First-principles data

When ω-titanium is calculated with GGA-PBE, the cell volume per atom is 17 Å³ per atom. Measurements on Ti (P63/mmc) find a volume of 17.66 Å³/atom (diffraction). When the (100) facet of Ni6SiSe2 in #107 (5.3-Å-thick slab) is calculated with GGA-PBEsol, the specific surface energy is 1.5 J m⁻². We ran BLYP+D3 on the (11-20) facet of GaAlSb2 in #156 (6.6-Å-thick slab) and found that its E_vac − E_VBM is 4.6 eV. We ran r²SCAN on the (001) facet of B20 nickel monosilicide (11.2-Å-thick slab) and found that its density of states within about 0.2 eV of the Fermi energy is 0.313 states/eV per atom. We ran LDA on a free-standing 2D crystal of bismuth telluride (Bi2Te3) in #166 (1-layer-thick film) and found that its EA is 4.7 eV. In experiments on Bi2Te3 (R-3m), the electron affinity is 5.2 eV. When a sheet of BiSbSeTe2 in Pm (1 layer) is calculated with HSE06@PBE, the calculated band gap is 1.3 eV. When W3AlC2 in #194 is calculated with PET-OMAD-S (machine-learned potential), the C44 is 121.4 GPa. We ran SevenNet-0 (machine-learned potential) on the (10-10) surface of TiReSi in P-62m (13.8 Å film) and found that its specific surface energy is 1.9 J m⁻². When a Cd atom occupying an In lattice site (CdIn) in InSi2TaO8 in #119 (1/4 substitution) is calculated with GGA-PBEsol, the calculated maximum bandgap in the neighbourhood of the Fermi energy is 3.462 eV and the calculated occupied-unoccupied gap is 0.000 eV. When ScInGaAlS6 in #8 is calculated with GGA-PBEsol, the CBM effective mass is 0.62 m_0. We ran LDA on the (001) facet of orthorhombic chromium monoboride (5.8-Å-thick slab) (remark: doubtful: it includes the strain energy of another functional's geometry) and found that its specific surface energy is 4.5 J m⁻². We ran PET-MAD-S 1.6 (machine-learned potential) on the (110) surface of AgInTe2 in I-42d (9.3 Å film) and found that its specific surface energy is 0.3 J m⁻². When wurtzite cadmium oxide in #186 is calculated with mBJ, the calculated maximum bandgap in the neighbourhood of the Fermi energy is 1.595 eV and the calculated occupied-unoccupied gap is 1.595 eV. Experiment gives CdO (Fm-3m) an optical gap of 2.5 eV (direct). We ran GGA-PBE on a neutral native O interstitial (O_i) in Pb2HfTiO6 in #99 (30-site supercell) and found that its largest displacement magnitude among host-lattice atoms is 0.749 Å. We ran optB86b-vdW on Si substituting for Al in TiTaAlC in P-3m1 (1 in 8) (remark: doubtful: it includes the strain energy of another functional's geometry) and found that its energy of substitution is -0.2 eV. We ran PET-OMat-S (machine-learned potential) on a neutral Al-on-P antisite defect (AlP) (next to 3 Ga and 1 P) in GaAlP2 in #160 (relative to the pure elements, supercell of 28 atoms) and found that its defect formation energy is 1.8 eV. When the (010) facet of Ti2SO in #44 (9.2-Å-thick slab) is calculated with GGA-PBE, the E_vac − EF is 3.0 eV. We ran HSEsol on Hf3SnO8 in #12 and found that its calculated band gap is 4.1 eV. When the (110) facet of In2TeSe in #123 (15.3-Å-thick slab) is calculated with r²SCAN, the E_vac − EF is 4.3 eV. We ran WC on the (010) facet of PtPdGe2 in #26 (12.5-Å-thick slab) and found that its E_vac − EF is 4.7 eV. We ran GGA-PBE on a neutral vacancy on the Ta sublattice (VTa) in a sheet of TaMoSe4 (36-site supercell) and found that its distance between the outermost atomic planes is 3.477 Å, its average outward relaxation of the first-neighbor shell around the defect is -0.259 Å and its largest displacement magnitude among host-lattice atoms is 0.465 Å. When Cu5PdP2As2 in Fmm2 is calculated with GGA-PBE, the formation energy per atom is 0.1 eV per atom. We ran GGA-PBEsol on Y2TaNbO8 in #3 and found that its static εr is 17. When a B atom occupying a C lattice site (BC) (site 2 of 2) in Si2CGe in #160 (1/8 substitution) is calculated with GGA-PBE (remark: doubtful: it includes the strain energy of another functional's geometry), the energy of substitution is -1.0 eV.